Computed values

- orthorhombic ZnSiN₂, strained +5.4% in shear between [100] and [010]: DD-RSH-CAM calculated energy gap 5.46 eV
- B₆NP₄As [No. 156]: TM calculated energy gap 0.26 eV
- Sr₂Zn₂As₃ [No. 12], -2.4% (001) biaxial strain: r²SCAN calculated energy gap 0.21 eV
- C14H24Si2 [C2/m]: LDA calculated energy gap 4.38 eV
- α-Zn2V2O7 [C2/c], on the lattice of Ni2V2O7: HSE12s calculated energy gap 4.33 eV
- AgCuHgGeSe₄ [No. 40], -1.2% strain applied along the [100] axis: r²SCAN calculated energy gap 0.00 eV
- Ta₃Ru₄Cu [No. 47]: GGA-PBEsol calculated energy gap 0.00 eV
- PbGe14Si [P3m1], at 1 GPa: HSE06 calculated energy gap 0.00 eV
- chrysene (C₁₈H₁₂), pressure: 2 GPa: HSE06+D3 calculated energy gap 2.98 eV [expt.: C18H12 (C2/c) at ambient pressure: optical gap = 3.3 eV (20 K, transmission EELS)]
- OsCl₄ [No. 65], +2% (001) biaxial strain: HSE06+D3 calculated energy gap 2.12 eV
- LuBiO₂ [No. 166]: HSE06 calculated energy gap 0.00 eV
- Ta₄Ni [No. 87], in the Ta₄Pd lattice: HSE06 calculated energy gap 0.00 eV
- MgCu₄P₂ [No. 166]: WC calculated energy gap 0.00 eV
- Y₅Se₇ [No. 12], in the Y₅S₇ lattice: HSE06 calculated energy gap 0.00 eV
- VSnSe₃Te [No. 12], in the VPtSe₃Te lattice: rev-vdW-DF2 calculated energy gap 0.00 eV
- double perovskite Ba₂ZnMoO₆: r2SCAN+rVV10 calculated energy gap 2.54 eV